Calculated properties

rhombohedral InGa6P3As4 (space group R3m) / hybrid DFT (HSE06) / theoretical E_gap: 1.53 eV
rhombohedral NiGaF6 (space group R-3), FM ordering / DFT (r2SCAN) (remark: doubtful: it includes the strain energy of another functional's geometry) / formation enthalpy: -2.36 eV/atom
Cu2Ni3Sn2 (space group C2/m), at 6 GPa / DFT (r2SCAN) / maximum first-shell Cu–neighbour separation r_max: 2.750 Å / volume change: -4.733 %
triclinic ZnTl3AsSe4 (space group P1), +1% biaxial (001) strain at constant perpendicular cell length / HSEsol / theoretical E_gap: 0.68 eV
trigonal SrPbTeO6 (space group P312) / r2SCAN+D3(BJ) / harmonic mean of the directional hole effective masses: 4.592 m_0
tetragonal Ag2HfBr5I (space group I4mm) / M11 / strong-absorption onset (α = 10 μm⁻¹): 8.100 eV / reflectivity R(λ = 589 nm): 6.510 % / refractive index n (λ = 589 nm): 1.685 / extinction coefficient k at 589 nm: 0.000 / refractive index n (λ = 193 nm): 1.882 / extinction coefficient k at 193 nm: 0.000
Mn4Co5 (space group I4/mmm), +1.2% uniaxial strain along [100] / hybrid DFT (HSE06) / magnetization M: 2.63 Bohr magnetons per atom
trigonal RbNiO6I (space group P312), P = 4.5 GPa / revTPSS (remark: doubtful) / harmonic mean of the directional hole effective masses: 3.737 m_0
monoclinic C14H8S2 (space group P21/c) / SCC-DFTB+LJ (tight binding) / electron effective mass: 6.41 m_0
1T-SiTe2 (space group P-3m1) / r2SCAN+D3(BJ) (remark: doubtful: two programs disagree under rev-vdW-DF2) / theoretical E_gap: 0.00 eV
tetragonal Nb2CrMo (space group P4/mmm) / rMS-RPBEl / electronic DOS in a window of about ±0.2 eV centered on the Fermi energy: 0.751 states/eV per atom / mean Fermi speed: 6.231 10⁵ m/s
monoclinic Fe10Si (space group C2/m), spin-unpolarized / DFT-PBEsol (remark: doubtful: the cells may differ in a second way, such as a distortion that only some of them made, so their differences needn't come from the stated change) / electronic DOS in a window of about ±0.4 eV centered on the Fermi energy: 1.469 states/eV per atom / E − EFM (reference started ferromagnetic): 203.4 meV per Fe atom
monoclinic SnGeSi3 (space group C2/m) / MACE-MPA-0 (machine-learned potential) / Hill shear modulus: 33.70 GPa / Hill Young's modulus EH: 87.45 GPa / Poisson's ratio (Voigt–Reuss–Hill average): 0.298 / empirically predicted hardness HV: 5.088 GPa / longitudinal wave speed cL in a polycrystal: 5.488 km s⁻¹ / transverse elastic wave velocity in the polycrystal: 2.946 km s⁻¹
tetragonal Ca2Cu3AlPb4 (space group P-4m2) / DFT-PBEsol / V/N: 22.8 Å^3/atom
tetragonal Ag2O (space group P42/mnm) / DFT (LDA) / V/N: 14.6 Å^3/atom; vs lab value: Ag2O (Pn-3m): volume = 17.98 Å³/atom (diffraction)
TiCoNiCu (space group Pmmm) / hybrid DFT (HSE06) / theoretical E_gap: 0.00 eV
tetragonal SrCuSeF (space group P4/nmm) / DFT (LDA) / harmonic mean of the directional hole effective masses: 0.582 m_0
Cd3Be2Se4Te (space group R3m) / hybrid DFT (HSE06) / theoretical E_gap: 0.92 eV
V4HfSiN2 (space group P-6m2) / vdW-DF3-opt2 / electronic DOS in a window of about ±0.2 eV centered on the Fermi energy: 0.870 states/eV per atom
WPt5 (space group P4/mmm), at 20 GPa / DFT (r2SCAN) / volume change: -5.944 %
monoclinic C10H10Cl2N2Pd (space group C2/m) / rVV10 / V/N: 11.4 Å^3/atom
Ni2Cu5 (space group C2/c) / DFT-PBEsol / V/N: 11.1 Å^3/atom
orthorhombic Ba2CuO3 (space group Immm), +3.6% biaxial (001) strain at constant perpendicular cell length / DFT-PBEsol / reflectivity R(λ = 589 nm): 14.50 % / refractive index n (λ = 589 nm): 2.142 / extinction coefficient k at 589 nm: 0.387 / refractive index n (λ = 193 nm): 2.185 / extinction coefficient k at 193 nm: 0.810
C6H11NSe5 (space group P1), at 8 GPa / rVV10 / harmonic mean of the directional hole effective masses: 1.137 m_0